[PET-OMat-S (machine-learned potential)] D022 TaAl3 (I4/mmm), -1% uniaxial strain along [110]: average volume per atom = 15.9 Å3/atom [expt.: unstrained TaAl3 (I4/mmm): volume 15.75 Å³/atom (293 K, diffraction)]
[PET-MAD-S 1.6 (machine-learned potential)] ZnAl (R-3m): average volume per atom = 15.2 Å3/atom
[vdW-DF-C09] Cd3AsSb (Pm-3m): average volume per atom = 27.3 Å3/atom
[MACE-MPA-0 (machine-learned potential)] TaNb4C5 (R-3m, #166), P = 12 GPa: average volume per atom = 11.0 Å3/atom
[DFT (PBEsol)] TaV3O8 (Amm2, #38), -1% axial strain in the [010] direction: average volume per atom = 12.0 Å3/atom
[MACE-MPA-0+D3(BJ) (machine-learned potential)] ScIn2YN4 (P3m1, #156), +3% isotropic strain within the (11-20) plane: average volume per atom = 16.2 Å3/atom
[GFN1-xTB (tight binding)] Pb3CdTe4 (P4/mmm, #123): average volume per atom = 29.9 Å3/atom
[WC] Mg2AgCd (Fm-3m, #225), P = 2 GPa: average volume per atom = 18.4 Å3/atom
[rev-vdW-DF2] Na3SbS4 (I-43m): average volume per atom = 23.0 Å3/atom [expt.: Na3SbS4 (P-421c): volume 23.39 Å³/atom (diffraction)]
[PBE+D3] rocksalt lanthanum monosulfide: average volume per atom = 25.0 Å3/atom [expt.: volume 25.08 Å³/atom (diffraction)]
[DFT (PBEsol)] RuSTe (Cm): average volume per atom = 19.7 Å3/atom
[PET-OMat-S (machine-learned potential)] Ru11Rh (Amm2, #38), +1.2% isotropic strain within the (010) plane: average volume per atom = 14.0 Å3/atom